DFT results

We ran GGA-PBEsol on KCuSe in P63/mmc and found that its V/N is 23.5 Å³/atom. Measurements on it find a volume of 24.06 Å³/atom (diffraction).

We ran vdW-DF3-opt2 on a two-dimensional (2D) nanosheet of orthorhombic LiZnCl3 in Cmc21 (2 layers) and found that its effective mass of electrons is 0.44 m_0.